DFT results

Measurements on MgTe (F-43m) at ambient pressure find a band gap of 3.5 eV (quoted in the Experimental column of Table 1).
Q: What does GW (G0W0@PBE) give for MgTe (P63/mmc) (at 6 GPa)?
A: The calculated lowest direct bandgap is 1.698 eV.

Task: estimate the DFT-HSE06 result for tetragonal ordered Ge0.9Si0.1 (No. 119) (+2.4% biaxial strain in the (001) plane, other dimensions held).
Answer: calculated lowest direct bandgap 0.447 eV

Q: What does r²SCAN+D3(BJ) give for tetragonal ordered GaP0.75As0.25 (No. 115) (-1.6% biaxial strain in the (001) plane)?
A: The mean atomic volume is 20.5 Å3/atom.

Q: What does DFT-PBEsol give for hexagonal MgZn2O3 (No. 186) (on the lattice of CdZn2O3)?
A: The arithmetic mean of the Voigt and Reuss shear moduli is 48.12 GPa, the Hill-averaged Young's modulus is 121.4 GPa, the second-order elastic constant C11 is 157.8 GPa, the second-order elastic constant C12 is 60.30 GPa and the second-order elastic constant C13 is 40.69 GPa.

Q: What does DFT-PBE give for tetragonal NbWCr2N2 (No. 129)?
A: The a-axis length is 2.998 angstrom, the unit-cell edge length c is 14.67 angstrom, the ρ_calc is 10.29 g cm⁻³, the mean nearest-neighbour distance is 2.065 angstrom, the shortest center-to-vertex distance in the N coordination polyhedron is 1.979 angstrom and the maximum first-shell N–neighbour separation r_max is 2.305 angstrom.

Task: estimate the rSCAN result for cubic Cu4OS (No. 215) (remark: doubtful: it includes the strain energy of another functional's geometry).
Answer: ΔH_f -0.30 eV per atom

Task: estimate the SevenNet-l3i5 (machine-learned potential) result for orthorhombic Sr2ScTaO6 (No. 25) (remark: without LO-TO splitting).
Answer: highest-frequency Γ mode without LO–TO splitting 769 cm-1

Q: What does DFT-PBEsol give for orthorhombic ordered In0.8Al0.2P0.4Sb0.6 (No. 44) (-0.5% biaxial strain in the (001) plane)?
A: The mean atomic volume is 29.4 Å3/atom.

Task: estimate the MACE-MPA-0 (machine-learned potential) result for zinc-blende Si0.5Ge0.5.
Answer: arithmetic mean of the Voigt and Reuss shear moduli 42.90 GPa, Hill-averaged Young's modulus 108.1 GPa, second-order elastic constant C11 115.4 GPa, second-order elastic constant C12 55.05 GPa and second-order elastic constant C44 54.32 GPa

Q: What does DFT-PBE give for WMoN (I41md) (+1% uniaxial strain along [110])?
A: The DOS within ~0.2 eV of E_F is 0.614 states/eV per atom, the E_strain is 1.438 meV atom⁻¹ and the axial stress under uniaxial loading (tensile positive) is 3.896 GPa.

Task: estimate the DFT-PBE result for InAl2GaO6 (R3) (+2% biaxial strain in the (0001) plane) (remark: doubtful).
Answer: harmonic mean of the directional hole effective masses 1.879 m₀

Task: estimate the PBE+U result for orthorhombic Li3VO3 (No. 42).
Answer: mean atomic volume 10.6 Å3/atom

Q: What does SCAN give for Al2BAs3 (P3m1)?
A: The calculated band gap is 0.57 eV.

Q: What does DFT-PBEsol give for tetragonal KBaI2Br (No. 123)?
A: The mean atomic volume is 54.6 Å3/atom.

Q: What does DFT-r2SCAN give for Ru3Co2Ni (P-3m1) (on the lattice of Fe3Co2Ni)?
A: The net magnetic moment μ is 0.81 Bohr magnetons per atom.

Task: estimate the MACE-MPA-0 (machine-learned potential) result for Li6HgO4 (P42/nmc) (remark: doubtful: the cell is unstable against strain in DFT).
Answer: second-order elastic constant C44 16.18 GPa, Poisson's ratio (Voigt–Reuss–Hill average) 0.334, longitudinal acoustic velocity (polycrystalline average) 5.025 km/s, transverse wave speed c_T in a polycrystalline solid 2.508 km/s and elastic Debye temperature θ_D 383.1 K